Simulation summary

Crystal; Space group; System; Functional; Remark; Result; expt.
intermetallic EuIn2Bi2(10-10); P-3m1; 9.2 Å slab; PBEsol; -; highest spin magnetic moment among all atomic sites 6.822 Bohr magnetons; -
silver (Ag); R-3m; (11-20) surface, 5.7 Å slab; r2SCAN; -; electron work function 4.1 eV; Ag (Fm-3m): work function = 4.3 eV (approximate)
tungsten molybdenum selenide WMo3Se8; Pmm2; -; HSE06; -; "theoretical widest band gap in the vicinity of the Fermi level 1.422 eV; theoretical E_LUMO − E_HOMO 1.422 eV"; -
Rb2Pd3Se4; Fddd; -; PET-OMAD-S+D3(BJ) (machine-learned potential); -; ΔEf -0.7 eV per atom; -
tantalum carbide (TaC); P6_3mc; neutral C vacancy (site 1 of 2), periodic cell with 32 atoms; r²SCAN+rVV10; -; electronic DOS in a window of about ±0.4 eV centered on the Fermi energy 0.368 states/eV per atom; -
InSn; C2/m; (010) surface, 10.1 Å film; PET-OMAD-S (machine-learned potential); doubtful; surface energy σ 0.5 J/m^2; -
lithium antimonate (LiSbO3); R-3; (11-20) surface, 5.2 Å slab; r2SCAN; -; E_vac − E_VBM 7.3 eV; -
tungsten digermanide (WGe2); I4/mmm; neutral W-on-Ge antisite defect, supercell size: 27 atoms, chemical potential limit: W-rich; PET-OMat-S (machine-learned potential); -; defect formation energy 1.9 eV; -
Mg2AsI; R3m; neutral Mg vacancy (4-fold site), 28-atom cell; PBE; doubtful: the moment doesn't fit the electron count, so bands are partly filled on this k-mesh; "net μ_spin per cell 0.999 Bohr magnetons; highest spin magnetic moment among all atomic sites 0.366 Bohr magnetons"; -
TiSiCSn; P3m1; -; PBEsol; -; "electronic DOS in a window of about ±0.4 eV centered on the Fermi energy 0.824 states/eV per atom; near-EF spin polarization 19.13 %; highest spin magnetic moment among all atomic sites 1.107 Bohr magnetons"; -
Cd2SeTe; P3m1; neutral Te vacancy, +1.5% biaxial strain in the (0001) plane, 36-atom supercell; PBE0@PBE; -; "theoretical widest band gap in the vicinity of the Fermi level 2.069 eV; theoretical E_LUMO − E_HOMO 2.069 eV"; -
CdHg5Zn2S4Se4; Amm2; -; r2SCAN; -; average volume per atom 26 Å³/atom; -
MgCdZnO3; P3m1; (11-20) surface, 9.3 Å film; MACE-MPA-0 (machine-learned potential); -; surface energy σ 1.3 J/m^2; -
intermetallic Ca4AlBi; P4mm; substitutional Y impurity at the Ca site (5-fold site), on 1 of 16 sublattice sites; PBE; -; substitution energy 0.6 eV; -
WMo3SSe7; Cm; -; PBE+D3(BJ); -; average volume per atom 19 Å³/atom; -
vanadium diselenide (VSe2); P-3m1; -; PBE+D3(BJ); -; "electronic DOS in a window of about ±0.2 eV centered on the Fermi energy 0.649 states/eV per atom; average Fermi velocity 3.304 10⁵ m/s; near-EF spin polarization -0.89 %; highest spin magnetic moment among all atomic sites 0.475 Bohr magnetons"; -
alpha-gallium oxide; -; -; MACE-MPA-0+D3(BJ) (machine-learned potential); -; average volume per atom 10 Å³/atom; Ga2O3 (C2/m): volume = 10.44 Å³/atom (273 K, diffraction)
yttrium scandium indium nitride Y2ScInN4; I-4m2; (100) surface, 7.2 Å slab; r2SCAN; -; CBM depth below vacuum 2.2 eV; -
zirconium platinum silicide ZrPtSi; F-43m; (110) surface, 6.5 Å slab; LDA; -; electron work function 3.8 eV; -
LaY2LuO6; P3m1; neutral La-on-Y antisite (4-fold site), 30-atom cell; PBEsol; -; "mean outward displacement of first-shell atoms from the defect site 0.078 Å; largest atomic shift in the host crystal 0.084 Å"; -
SnSi5; Imm2; (010) surface, 17.8 Å film, hydrogen-capped; LDA; -; E_vac − E_VBM 4.3 eV; -
platinum (Pt); I4/mmm; neutral lattice vacancy, -1% biaxial strain in the (001) plane, 27-atom supercell; PBE; -; electronic DOS in a window of about ±0.4 eV centered on the Fermi energy 1.487 states/eV per atom; -
Ga2AlNAs2; Imm2; substitutional Ge impurity at the As site (next to 4 Ga), on 1 of 10 sublattice sites; PET-OMAD-S (machine-learned potential); -; substitution energy 1.0 eV; -
InSbSeTe2; R3m; ultrathin sheet, 2-layer; LDA+SOC; doubtful; electron work function 4.5 eV; -